Simulation summary

B1 YN
functional: HSE06 hybrid DFT
calculated band gap: 1.1 eV
experimental value: band gap = 1.5 eV

cubic Cs₂ZrI₆ (Fm3̄m)
functional: DFT (PBEsol)
lattice constant a: 11.52 Å
density: 4.854 g/cm³
mean distance to the nearest neighbour: 3.119 Å
shortest distance from I to its first shell of neighbours: 2.846 Å
longest distance from I to its first shell of neighbours: 2.846 Å
experimental value: a = 11.613 Å (K2PtCl6 type)

trigonal In₃Te₂S (P3̄m1)
functional: MACE-MPA-0 (machine-learned potential)
lowest optical phonon at the zone centre (negative if imaginary): 51.22 cm⁻¹

monoclinic NbTa₂Ge₂Si₄ (C2)
functional: DFT (PBE)
mean distance from the Nb site to its 14 nearest neighbours: 2.901 Å

Ti2Pt3Se10 (P-3m1), -1.2% biaxial strain in the (0001) plane
functional: PBE+D3(BJ)
density of states within about 0.4 eV of the Fermi level: 0.301 states/eV per atom
energy relative to the unstrained cell: 2.949 meV/atom
mean in-plane stress, positive in tension: -1.856 GPa

monoclinic Ru₂Pt (C2/m), sheared by +6.75% between the [001] and [010] axes
functional: DFT (PBE)
calculated band gap: 0.0 eV

monoclinic ScNbP₂Cl₂ (Pm)
functional: PBE+D3(BJ)
remark: without LO-TO splitting
highest zone-center phonon frequency: 402 cm⁻¹

hexagonal TiSn (P6̄m2)
functional: DFT (PBE)
density of states within about 0.4 eV of the Fermi level: 1.322 states/eV per atom

tetragonal EuNb₂O₆ (P4/mmm), +2% [001] uniaxial strain
functional: SevenNet-0 (machine-learned potential)
volume: 14 Å³ per atom

hexagonal ScVAlC (P6̄m2), -1% [112̄0] uniaxial strain
functional: PET-OMat-S (machine-learned potential)
volume: 14 Å³ per atom

fluorite TiO₂
functional: SevenNet-0 (machine-learned potential)
shear modulus (Hill average): 95.83 GPa
Young's modulus (Hill average): 256.5 GPa
elastic constant C11: 566.4 GPa
elastic constant C12: 112.9 GPa
elastic constant C44: 49.09 GPa
Poisson's ratio (Hill average): 0.338
experimental value: TiO2 (P42/mnm): Poisson's ratio = 0.28 (296 K, purity 99.6%, sample density 4.01 g/cm3); TiO2 (rutile, P42/mnm): shear modulus = 109.48 GPa (single crystal, 298 K, Hill average from single-crystal constants, Brillouin scattering); TiO2 (tetragonal): Young's modulus = 283 GPa

perovskite-type CdVO₃
functional: r2SCAN meta-GGA
volume: 11 Å³ per atom

ZrTaSi2 (P4/mmm)
functional: MACE-MPA-0 (machine-learned potential)
bulk modulus: 130 GPa

orthorhombic FePtPdNi (Pmmm), +0.75% (010) biaxial strain
functional: DFT-LDA
density of states within about 0.2 eV of the Fermi level: 0.955 states/eV per atom
mean Fermi velocity: 3.054 10⁵ m/s
spin polarisation near the Fermi level: -57.55 %
largest spin moment on one atom: 3.111 μB
energy relative to the unstrained cell: 1.162 meV/atom
mean in-plane stress, positive in tension: 1.881 GPa

orthorhombic InGaAlP₃ (Imm2), +1.5% (001) biaxial strain
functional: PBE0@PBE
calculated smallest direct gap: 2.678 eV

monoclinic NiPS₃ (C2/m)
functional: optB88-vdW
largest spin moment on one atom: 1.056 μB
experimental value: ordered moment = 1.05 μB (monoclinic layered honeycomb, for Ni, quoted from earlier experiment)